Calculated properties

With r²SCAN+rVV10, we obtain for triclinic Rh4GaGeAs2 [P1, No. 1] a shear modulus of 38 GPa and a Young's modulus of 102 GPa.
Calculations on CuGeO3 [P21/m] with r²SCAN+U+rVV10 yield a shear modulus of 41 GPa and a Young's modulus of 104 GPa.
With r²SCAN, we obtain for tetragonal BaLa2V2O7 [I4/mmm, No. 139] a shear modulus of 88 GPa and a Young's modulus of 224 GPa.
With r²SCAN, we obtain for Ca2TiSiO6 [P21/c] a shear modulus of 128 GPa and a Young's modulus of 320 GPa. Measurements on Ca2TiSiO6 (Fm-3m) find a shear modulus of 109 GPa (ultrasonic interferometry).